## Sc10C5Sb4HF (P-3m1)
r2SCAN results
bulk modulus B0: 107 GPa

## hexagonal TaIr7 (No. 187)
r2SCAN results
theoretical density: 21.81 g cm⁻³
energy relative to competing phases: 30 meV per atom
E_coh per atom: 7.57 eV per atom
N(EF): 0.62 per eV per atom

## (101)-oriented monoclinic V3Ni6Al surface (No. 11)
r2SCAN results
surface energy per unit area: 2.6 J/m^2

## (01-15)-oriented rhombohedral SrAl2ThO6 surface (No. 155)
r2SCAN results
surface energy per unit area: 1.4 J/m^2

## orthorhombic RbSbS3 (No. 29)
r2SCAN+rVV10 results
bulk modulus B0: 18 GPa

## orthorhombic ordered Mg0.25Zn0.75O (No. 31)
HSE06 results
computed band gap: 3.2 eV
experiment: Mg0.25Zn0.75O (alloy, wurtzite, P63mc): band gap 3.8 eV (film, 300 K, optical absorption)

## tetragonal BaHfN2 (No. 129)
r2SCANh results
formation enthalpy: -1.6 eV per atom

## GeV2O4(OH)2 (Pnma)
r2SCAN+U results
volume: 10 Å³/atom

## (331)-oriented half-Heusler YAuSn surface
r2SCAN results
remark: may be polar
surface energy per unit area: 1.4 J/m^2

## tetragonal Ti2Pd4Zn (No. 139)
r2SCAN results
modulus of elasticity in shear: 47 GPa
Young's modulus (Y): 130 GPa

## (0001)-oriented rhombohedral LiZrTiTaC2S2 surface (No. 160)
the study of adsorption in HSE06+D4 (starting from r2SCAN's structures) results
remark: on one of two sides that nearly tie
HSE06+D4 adsorption energy of hydrogen: 0.90 eV

## orthorhombic Hf5Ge4 (No. 62)
r2SCAN results
formation enthalpy: -0.8 eV per atom

## B2 ZrRu (Pm-3m)
r2SCAN results
volume: 17 Å³/atom
experiment: volume 17.21 Å³/atom (diffraction)

## tetragonal Hf3Co34Ga33 (No. 83)
r2SCAN results
bulk modulus B0: 175 GPa

## pyrochlore Hg2Ta2O7, neutral missing O atom (V_O), at the O-rich extreme
r2SCANh results
energy of formation: 2.0 eV

## Ga3SeS2 (Cm), no spin
r2SCAN results
formation enthalpy: -0.7 eV per atom